Formula, Space group, System, Functional, Remark, Result, experiment
rhombohedral CsBrF2, "R-3m, No. 166", -, WC, -, electron effective mass m* 1.27 m_0, -
Sn5Ge3O8, P4mm, -, rev-vdW-DF2, -, electron effective mass m* 0.28 m_0, -
hexagonal WGe2, "P6_222, No. 180", -, r²SCAN, -, cell volume per atom 15.1 Å³/atom, -
infinite-layer LaNiO2, -, +2.4% uniaxial strain along [001], PBEsol+SOC, -, magnetic moment 0.03 μB per atom, -
trigonal VMo2TaSe8, "P3m1, No. 156", -0.75% uniaxial strain along [11-20], mBEEF, -, electronic DOS in a window of about ±0.4 eV centered on the Fermi energy 0.181 states/eV per atom; near-EF spin polarization 3.81 %; maximum local spin moment 1.309 Bohr magnetons, -
WNi3, Pm-3n, -, EAM (force field), -, polycrystalline longitudinal sound velocity 4.321 km s⁻¹; S-wave velocity of the polycrystalline material 1.532 km s⁻¹; Debye temperature ΘD from the average sound velocity 223.8 K, -
trigonal ZrAs2O6F2, "P-3m1, No. 164", +2.4% uniaxial strain along [0001], HSE06+D3, -, calculated smallest direct gap 5.898 eV; energy relative to the unstrained structure -0.113 meV atom⁻¹; uniaxial tensile stress (negative in compression) 0.302 GPa, -
delafossite CuInO2, "R-3m, No. 166", -0.5% uniaxial strain along [1-100], GGA-PBEsol, without LO-TO splitting, ω_max(Γ) 656 cm-1, "unstrained CuInO2 (3-layer polytype, R-3m): highest zone-centre phonon 678 cm⁻¹ (powder, Raman)"
rhombohedral NiCdF6, "R-3, No. 148", -2% uniaxial strain along [0001], HSE, -, electron effective mass m* 2.89 m_0, -
rhombohedral SnCd4Se2Te3, "R3m, No. 160", -, PET-MAD-S 1.6 (machine-learned potential), -, bulk modulus 52 GPa, -
orthorhombic CrCu5, "Cmmm, No. 65", on the lattice of CrNi5, DFT-LDA, -, calculated Eg 0.00 eV, -
Ta4ReWMnCr, Pmm2, -, GGA-PBEsol, -, cell volume per atom 15.2 Å³/atom, -
tetragonal Co2PdFe4, "I4mm, No. 107", -0.8% biaxial strain in the (110) plane, r²SCAN, -, magnetic moment 2.18 μB per atom, -
Ta4Cr3C7, R3, spins 120° order, DFT-LDA, doubtful, energy relative to the ferromagnetically initialized state -0.031 meV per Cr atom, -
Fe4CoNi3, P4/mmm, -, PET-OMat-S (machine-learned potential), -, cell volume per atom 11.2 Å³/atom, -
tetragonal V2Se, "P4/nmm, No. 129", +1.6% uniaxial strain along [001], PBEsol+DMFT, -, maximum long-time d-shell magnetic moment in the paramagnetic phase 0.285 Bohr magnetons; largest instantaneous d-shell moment m_inst 1.909 Bohr magnetons; quasiparticle mass enhancement factor m*/mb 1.312, -
cubic TiCo, "Pm-3m, No. 221", -1.2% uniaxial strain along [111], r²SCAN, doubtful, magnetic moment 0.45 μB per atom, -
tetragonal TiAl4, "I4/m, No. 87", -, GGA-PBEsol, -, electronic DOS in a window of about ±0.2 eV centered on the Fermi energy 0.654 states/eV per atom; Hill-averaged shear modulus GH 45.22 GPa; modulus of elasticity (Hill average) 117.8 GPa; c11 133.7 GPa; c12 94.45 GPa; c13 69.25 GPa, -
MgMn2B2, I4/mmm, -, DFT-LDA, -, electronic DOS in a window of about ±0.2 eV centered on the Fermi energy 0.683 states/eV per atom; near-EF spin polarization 40.12 %; maximum local spin moment 0.405 Bohr magnetons, -
trigonal Ga7AlSe5S3, "P3m1, No. 156", -, DD-r²SCANH, -, calculated smallest direct gap 2.593 eV, -
BaCrV2O8, P-3m1, -, r²SCAN, -, reflectance R at λ = 589 nm 13.03 %; refractive index at 589 nm 2.120; imaginary refractive index (589 nm) 0.130; refractive index at 193 nm 1.962; imaginary refractive index (193 nm) 1.046, -
orthorhombic Sr2TaNO3, "Immm, No. 71", at 4 GPa, r²SCAN, doubtful, directional harmonic mean hole mass ⟨1/mh*⟩⁻¹ 0.355 m_0, -
tetragonal Mo2N, -, +1.6% uniaxial strain along [110], DFT-LDA, -, electronic DOS in a window of about ±0.2 eV centered on the Fermi energy 0.709 states/eV per atom, -
A15 Ta3Au, -, -1% biaxial strain in the (111) plane, PET-OMat-S (machine-learned potential), -, energy relative to the unstrained structure 1.361 meV atom⁻¹; ⟨σ∥⟩ (tension positive) -1.255 GPa, -
hexagonal Nb4TiC3, "P6_3/mmc, No. 194", at 16 GPa, r²SCAN, -, electronic DOS in a window of about ±0.4 eV centered on the Fermi energy 0.609 states/eV per atom, -
tetragonal S, "I4/mmm, No. 139", at 3 GPa, r²SCAN+D3(BJ), without LO-TO splitting, ω_max(Γ) 759 cm-1, "S (orthorhombic (rhombic), Fddd) at ambient pressure: highest zone-centre phonon 477 cm⁻¹ (100 K, Raman-active Ag internal mode, Raman scattering)"
monoclinic BaCa5O6, "C2/m, No. 12", +1.5% biaxial strain in the (001) plane, GGA-PBEsol, -, cell volume per atom 15.1 Å³/atom, -
trigonal In3GaP3As, "P3m1, No. 156", -, r²SCAN, -, heat of formation -0.36 eV per atom, -
orthorhombic BaCaHg2Bi4, "Imma, No. 74", -, r²SCAN, doubtful, electronic DOS in a window of about ±0.4 eV centered on the Fermi energy 0.415 states/eV per atom, -
monoclinic Ag2CdSiSe2Te2, "Pm, No. 6", -, vdW-DF-cx, doubtful: it includes the strain energy of another functional's geometry, relative energy vs. Fmm2 ordering -3.708 meV atom⁻¹, -
orthorhombic SnO, "Cmce, No. 64", -, PET-OMat-S+D3(BJ) (machine-learned potential), -, cell volume per atom 16.9 Å³/atom, "SnO (P4/nmm): volume 18.13 Å³/atom (296 K, diffraction)"
orthorhombic CoNi5Cu10, "Cmmm, No. 65", -, GGA-PBEsol, -, heat of formation 0.06 eV per atom, -